{"compound": "Ag2In2SeTe3", "space_group": "No. 5", "method": "r2SCAN+rVV10", "average volume per atom [Å3/atom]": 31.9}
{"compound": "CaNdRu2Al2B", "space_group": "I4mm", "method": "DFT-r2SCAN", "average volume per atom [Å3/atom]": 19.5}
{"compound": "Hf3Re2In", "space_group": "P4/mmm", "method": "DFT-r2SCAN", "average volume per atom [Å3/atom]": 18.9}
{"compound": "Cs2Ga14RbTh6", "space_group": "No. 191", "method": "r2SCAN+rVV10", "average volume per atom [Å3/atom]": 27.6}
{"compound": "Ba24AuZr5O36", "space_group": "P1", "method": "r2SCAN0", "average volume per atom [Å3/atom]": 18.5}
{"compound": "SrGd11Cu3ThO24", "space_group": "P1", "method": "DFT-HSE06", "average volume per atom [Å3/atom]": 14.0}
{"compound": "AgK2Se4V", "space_group": "No. 70", "method": "r2SCAN+rVV10", "average volume per atom [Å3/atom]": 28.0, "experiment": "volume 28.67 Å³/atom (diffraction)"}
{"compound": "Mg11Mo12O48", "space_group": "No. 2", "method": "r2SCAN+U", "average volume per atom [Å3/atom]": 13.4}
{"compound": "Ta5Te2Tl2", "space_group": "No. 139", "method": "DFT-PBEsol", "average volume per atom [Å3/atom]": 22.2}
{"compound": "Mg3Sb2As2O6F6", "space_group": "Fmm2", "method": "r2SCAN+rVV10", "average volume per atom [Å3/atom]": 13.3}
{"compound": "Be24Hf23Te24Zr2", "space_group": "No. 25", "method": "r2SCAN+rVV10", "average volume per atom [Å3/atom]": 20.8}
{"compound": "MnNiO3", "space_group": "No. 12", "method": "r2SCAN+U", "average volume per atom [Å3/atom]": 10.3}
{"compound": "Cs2HfS4Zn", "space_group": "No. 70", "method": "r2SCAN+rVV10", "average volume per atom [Å3/atom]": 31.5}
{"compound": "AgGaP2S6", "space_group": "No. 5", "method": "r2SCAN+rVV10", "average volume per atom [Å3/atom]": 20.6}
{"compound": "Ir2Ru3Si4Zn", "space_group": "No. 166", "method": "DFT-r2SCAN", "average volume per atom [Å3/atom]": 12.7}
{"compound": "Nd3YSe6", "space_group": "R3", "method": "DFT-r2SCAN", "average volume per atom [Å3/atom]": 31.1}
{"compound": "Sr4IrO6", "space_group": "R-3c", "method": "r2SCAN+rVV10", "average volume per atom [Å3/atom]": 14.6, "experiment": "volume 14.79 Å³/atom (diffraction)"}
{"compound": "Co4GaGe5", "space_group": "No. 164", "method": "DFT-r2SCAN", "average volume per atom [Å3/atom]": 13.5}
{"compound": "NZr2", "space_group": "No. 141", "method": "DFT-r2SCAN", "average volume per atom [Å3/atom]": 16.4}
{"compound": "CsCuHfSe3", "space_group": "No. 11", "method": "DFT-HSE06", "average volume per atom [Å3/atom]": 28.0}
{"compound": "Co2Mn", "space_group": "No. 139", "method": "DFT-r2SCAN", "average volume per atom [Å3/atom]": 11.8}
{"compound": "Na2SiTe4Zn", "space_group": "No. 121", "method": "r2SCAN+rVV10", "average volume per atom [Å3/atom]": 32.8}
{"compound": "AgBr3Pb3Se4Si", "space_group": "No. 173", "method": "DFT-HSE06", "average volume per atom [Å3/atom]": 30.6}
{"compound": "HoLaO6Tl2", "space_group": "No. 7", "method": "DFT-r2SCAN", "average volume per atom [Å3/atom]": 14.7}
{"compound": "Br4RuSc3", "space_group": "No. 62", "method": "DFT-r2SCAN", "average volume per atom [Å3/atom]": 26.8}
{"compound": "F6TbY", "space_group": "No. 150", "method": "DFT-r2SCAN", "average volume per atom [Å3/atom]": 11.5}
{"compound": "AgAsBaS3", "space_group": "No. 14", "method": "r2SCAN+rVV10", "average volume per atom [Å3/atom]": 24.5}
{"compound": "CdMgS2", "space_group": "No. 155", "method": "DFT-HSE06", "average volume per atom [Å3/atom]": 29.6}
{"compound": "AuLa2", "space_group": "No. 62", "method": "DFT-r2SCAN", "average volume per atom [Å3/atom]": 30.7}
{"compound": "N6Na2Sr2Th3", "space_group": "No. 166", "method": "r2SCAN+rVV10", "average volume per atom [Å3/atom]": 17.2}
{"compound": "AlZn2", "space_group": "No. 164", "method": "DFT-r2SCAN", "average volume per atom [Å3/atom]": 14.9}
{"compound": "Al4Ga2Ru", "space_group": "No. 63", "method": "DFT-r2SCAN", "average volume per atom [Å3/atom]": 15.6}